Calculated properties

Calculations on ordered Hf<sub>0.75</sub>Ti<sub>0.25</sub>O<sub>2</sub> (space group I-42m) with r²SCAN (remark: doubtful: it includes the strain energy of another functional's geometry) yield a formation energy of -3.7 eV/atom.
Calculations on a two-dimensional structure of BiSbSe<sub>3</sub> with HSEsol yield an electron affinity of 5.1 eV.
Calculations on Ca4Cr6O13 (space group I-43m) with PBE+U yield a largest spin moment on one atom of 2.960 μB.
Calculations on L10 NiFe (space group P4/mmm) (+3.6% shear, axes [110] and [001]) with r²SCAN yield a magnetic moment of 1.8 μB/atom. In the lab, unstrained Fe0.5Ni0.5 (alloy, Fm-3m) shows a saturation moment per atom of 1.65 μB (magnetisation).
With rev-vdW-DF2, we obtain for ordered Ge<sub>0.75</sub>Si<sub>0.25</sub>O<sub>2</sub> (space group C2/m) (-0.8% uniaxial strain parallel to [001]) a volume of 9 Å³/atom.
Calculations on ordered GaP<sub>0.5</sub>As<sub>0.5</sub> (space group P3m1) (constrained to the In<sub>2</sub>PAs lattice) with PET-OMat-S+D3(BJ) (machine-learned potential) yield a shear modulus (Hill average) of 32.45 GPa, a Young's modulus (Hill average) of 62.24 GPa, an elastic constant C11 of 64.13 GPa, an elastic constant C12 of -0.35 GPa, an elastic constant C13 of -6.79 GPa and an elastic constant C33 of 72.25 GPa.
With GGA-PBEsol, we obtain for HfTi<sub>2</sub>IrSi<sub>4</sub> (space group Pm) (biaxial ε<sub>∥</sub> = -3%, (001) plane) a lattice constant a of 4.827 Å, a lattice constant b of 3.666 Å, a lattice constant c of 6.551 Å, a density of 8.291 g/cm³, a mean distance to the nearest neighbour of 2.445 Å and a shortest distance from Ti to its first shell of neighbours of 2.468 Å.
Calculations on Mn<sub>2</sub>PtNi<sub>5</sub> (space group P4/mmm) (-3% uniaxial strain parallel to [100]) with PET-OMat-S (machine-learned potential) yield a volume of 12 Å³/atom.
With GGA-PBE, we obtain for a two-dimensional structure of RhO<sub>2</sub> (both in-plane lattice constants changed by +2%) a work function of 6.9 eV.
With optB88-vdW, we obtain for AlNbTe<sub>4</sub> (space group I222) (+6.75% shear, axes [010] and [001]) a calculated smallest direct gap of 0.567 eV.
Calculations on ordered Ba<sub>0.5</sub>Ca<sub>0.5</sub>MnO<sub>3</sub> (space group P4/mmm) (biaxial ε<sub>∥</sub> = +1.5%, (001) plane) with PET-OMat-S (machine-learned potential) (remark: not the ground state) yield an energy relative to the unstrained cell of 3.783 meV/atom and a mean in-plane stress, positive in tension of 3.288 GPa.
Calculations on HfNiZn5 (space group P4/mmm) with GGA-PBEsol yield a formation energy of -0.2 eV/atom.
With rVV10, we obtain for Hf<sub>3</sub>TaSe<sub>7</sub>Te (space group P3m1) (+3% uniaxial strain parallel to [0001]) a lattice constant a of 3.742 Å, a lattice constant c of 25.98 Å, a density of 7.364 g/cm³, a mean distance to the nearest neighbour of 2.706 Å, a shortest distance from Se to its first shell of neighbours of 2.671 Å and a longest distance from Se to its first shell of neighbours of 2.700 Å.
Calculations on Ga7P4As3 (space group R3m) with GGA-PBE yield a volume of 22 Å³/atom.
Calculations on InGa<sub>2</sub>Al<sub>3</sub>P<sub>6</sub> (space group Pm) with HSE06@PBE yield a calculated band gap of 2.2 eV.
Calculations on a two-dimensional structure of ordered SnS<sub>0.5</sub>Se<sub>0.5</sub> with GGA-PBE yield an electron affinity of 3.4 eV.
Calculations on InGa2P3 (space group P63mc) with GGA-PBE yield a calculated band gap of 0.8 eV.
Calculations on ordered W<sub>0.5</sub>Mo<sub>0.5</sub> (space group Cmme) (biaxial ε<sub>∥</sub> = +1.5%, (001) plane) with SCAN yield a density of states within about 0.2 eV of the Fermi level of 0.479 states/eV per atom and a mean Fermi velocity of 8.278 10⁵ m/s.
With GGA-PBEsol, we obtain for ordered YAl<sub>0.5</sub>In<sub>0.5</sub>N<sub>2</sub> (space group R3m) a volume of 12 Å³/atom.
With GGA-PBEsol, we obtain for Pb<sub>2</sub>FeNbO<sub>6</sub> (space group Pmm2) (non-spin-polarized) a volume of 12 Å³/atom.
With PET-OMAD-S+D3(BJ) (machine-learned potential), we obtain for KCuZrS<sub>3</sub> (space group Cmcm) a formation energy of -1.4 eV/atom.
With SevenNet-0 (machine-learned potential), we obtain for ordered Ca<sub>0.5</sub>Sr<sub>0.5</sub>TiO<sub>3</sub> (space group P4/mmm) (external pressure of 6 GPa) a volume of 12 Å³/atom.
Calculations on MoP (space group P6<sub>3</sub>/mmc) (initially P63mc) with PET-OMAD-S (machine-learned potential) yield a volume of 14 Å³/atom. In experiments on MoP (P-6m2), the volume is 14.35 Å³/atom (diffraction).
Calculations on Zr4WC5 (space group R-3m) (-1.2% uniaxial strain along [0001]) with CHGNet 0.3.0 (machine-learned potential) yield a volume of 12 Å³/atom.
With GGA-PBEsol, we obtain for a two-dimensional structure of CuSnO<sub>2</sub> (-1% uniaxial strain along the shortest lattice vector) (remark: doubtful) a transverse strain in the plane of 0.516 %.
With r²SCAN, we obtain for Hf<sub>2</sub>N (space group P4<sub>2</sub>/mnm) a density of states within about 0.2 eV of the Fermi level of 0.397 states/eV per atom.
Calculations on Al<sub>3</sub>PAs<sub>2</sub> (space group P3m1) with GGA-PBE yield a calculated band gap of 1.4 eV.
Calculations on a sheet of TiZrTaSe6 (on the lattice of HfZrTaSe6) with LDA yield a work function of 5.4 eV.
Calculations on Y3CdAlS7 (space group P63) (+1.5% biaxial strain in the (0001) plane) with GGA-PBEsol yield a volume of 21 Å³/atom.
With GGA-PBE, we obtain for ordered In<sub>0.5</sub>Al<sub>1.5</sub>O<sub>3</sub> (space group Cm) (constrained to the InGa<sub>3</sub>O<sub>6</sub> lattice) an electron effective mass of 0.30 m_e.
With PET-OMat-S+D3(BJ) (machine-learned potential), we obtain for low cristobalite (SiO<sub>2</sub>) an elastic constant C44 of 67.40 GPa. In experiments on it, the C44 is 67.2 GPa (Brillouin scattering).
With PET-OMat-S (machine-learned potential), we obtain for CrTiNbN<sub>3</sub> (space group P-3m1) (ordered, space group P-3m1, 0% unlike pairs) a volume of 10 Å³/atom.